1. W2S3Se in Pmc21: PBE+D3(BJ) formation energy -0.86 eV/atom
2. rhombohedral WVCN in No. 160: PBEsol formation energy -0.44 eV/atom
3. rhombohedral Ga5PAs2Sb2 in No. 160: SevenNet-0 (machine-learned potential) formation energy -0.25 eV/atom
4. monoclinic NaOH in P21/m: AM05 (remark: doubtful) formation energy -1.36 eV/atom [measured: NaOH (crystalline II): formation enthalpy -101.99 kcal/mol (298 K)]
5. Cs3SrPb2Cl9 in P-3m1: PBEsol formation energy -1.82 eV/atom
6. triclinic AlGa3In2As5P in No. 1: PBE formation energy -0.33 eV/atom
7. rhombohedral AuInSb2 in No. 160: PET-MAD-S 1.6 (machine-learned potential) formation energy 0.03 eV/atom
8. monoclinic ZrSiO4 in No. 3: SevenNet-0 (machine-learned potential) formation energy -2.97 eV/atom [measured: ZrSiO4 (I41/amd): formation enthalpy -2024 kJ/mol (298 K, NIST-JANAF thermochemical tables)]
9. trigonal GaIn2As2Sb in No. 156: MACE-MPA-0 (machine-learned potential) formation energy -0.18 eV/atom
10. Ga3AlP2As2 in Pm: r²SCAN (remark: doubtful: it includes the strain energy of another functional's geometry) formation energy -0.52 eV/atom
11. hexagonal ordered Sn0.5Si0.5C in No. 186: PET-OMat-S (machine-learned potential) formation energy 0.40 eV/atom
12. hexagonal VTaN2 in No. 174: r²SCAN formation energy -1.30 eV/atom
13. trigonal NbSSe in No. 164, 2D form, 1L nanosheet: PBE+D3(BJ) formation energy -0.89 eV/atom
14. orthorhombic GeSi3C3Sn in No. 25: PBEsol formation energy 0.24 eV/atom
15. monoclinic SiC in No. 6: PBEsol (remark: doubtful: it includes the strain energy of another functional's geometry) formation energy 0.44 eV/atom [measured: SiC (phase not stated): formation enthalpy -65.3 kJ/mol (298 K)]
16. CoNiGeSi in P21: PET-OMat-S (machine-learned potential) formation energy -0.33 eV/atom